Computed values

BaPt4O8 (R-3m) by PET-OMat-S (machine-learned potential) → mean atomic volume 17.3 Å³ per atom
chalcopyrite MgSiP2 (I-42d) by PET-OMAD-S (machine-learned potential) → mean atomic volume 20.7 Å³ per atom; vs measured: volume 20.65 Å³/atom (diffraction)
Y2Cu3In (Cm) by DFT (PBEsol) → mean atomic volume 18.9 Å³ per atom
SiC (carborundum) (Pnnm) by DFT-LDA → mean atomic volume 10.6 Å³ per atom; vs measured: SiC (R3m): volume 10.33 Å³/atom (diffraction)
Co2Ni2GeSi (P4mm) by r2SCAN meta-GGA (remark: doubtful) → mean atomic volume 11.6 Å³ per atom
Ba3SrTa2Se9 (P-3m1) by MACE-MPA-0 (machine-learned potential) → mean atomic volume 31.8 Å³ per atom
Zr2Mo2CN (P2/m) by HSEsol → mean atomic volume 13.8 Å³ per atom
K3F2Cl (P-3m1) by HSE06 hybrid DFT → mean atomic volume 23.1 Å³ per atom